Calculated properties

Compound	Symmetry	System	Method	Remark	Result	measured
SrPd2Pt2Ag	Imm2	-	r²SCAN+SOC	-	ΔE$_f$ -0.43 eV/atom	-
Sr2IrH5	I4mm	-	MACE-MPA-0 (machine-learned potential)	-	lowest optical phonon frequency at Γ (imaginary shown as negative) 100.1 cm-1	-
LaCd	#166	-	PBEsol	-	atomic volume 28.8 Å3/atom	LaCd (Pm-3m): volume 29.89 Å³/atom (diffraction)
NbPtZn	P-6m2	-	vdW-DF3-opt1	-	atomic volume 15.2 Å3/atom	-
LaCoGa5	P4/mmm	-	r2SCAN	-	cell length a 4.303 Å; lattice parameter c 6.987 Å; ρ$_{calc}$ 7.015 g/cc; nearest-neighbor distance averaged over all atoms 2.651 Å	-
Ca$_3$GaO	#221	-	PBEsol	-	N(E) within ~0.2 eV of E$_F$ 0.737 states/eV per atom	-
Na$_3$Au$_2$I	#123	-	PBEsol	-	N(E) within ~0.2 eV of E$_F$ 0.147 states/eV per atom; isotropic shear modulus μ (Hill approximation) 11.50 GPa; Hill Young's modulus E$_H$ 29.83 GPa; c$_{11}$ 45.10 GPa; c$_{12}$ 20.51 GPa; c$_{13}$ 12.33 GPa	-
Rb$_2$MgHgF$_6$	#225	-	PBEsol	-	conduction-band effective mass 0.56 mₑ	-
InAl4AsSb4	R3m	+1.5% uniaxial strain along [11-20], other dimensions held	PBEsol	-	lowest optical phonon frequency at Γ (imaginary shown as negative) 30.02 cm-1	-
Na$_2$PbGeTe$_3$Se	#8	-	r²SCAN+rVV10	-	atomic volume 29.4 Å3/atom	-
Ga5Al3N7P	P3m1	-	MACE-MPA-0 (machine-learned potential)	-	atomic volume 12.3 Å3/atom	-
MgHfIrZn	#216	-	RPA@r²SCAN	-	ΔE$_f$ -0.48 eV/atom	-
CaCuMnGe$_2$	#119	-	LDA	-	ΔE$_f$ -0.33 eV/atom	-
W$_2$RhAl	#139	-	PBEsol	doubtful: the cell is unstable against strain in DFT	c$_{11}$ 287.5 GPa; c$_{12}$ 352.4 GPa; c$_{13}$ 159.4 GPa; c$_{33}$ 399.5 GPa; c$_{44}$ 123.8 GPa	-
RhNi2Sn	P4/mmm	-	PBEsol	-	c$_{12}$ 178.6 GPa; c$_{13}$ 156.0 GPa; c$_{33}$ 258.4 GPa; c$_{44}$ 108.2 GPa; largest atomic spin magnetic moment 0.195 Bohr magnetons; ν$_{VRH}$ 0.315	-
ZrSe	Cmcm	-	PBEsol	-	e-ph coupling constant 0.393; mean free path l$_e$ of conduction electrons at 300 K 10.21 nm	-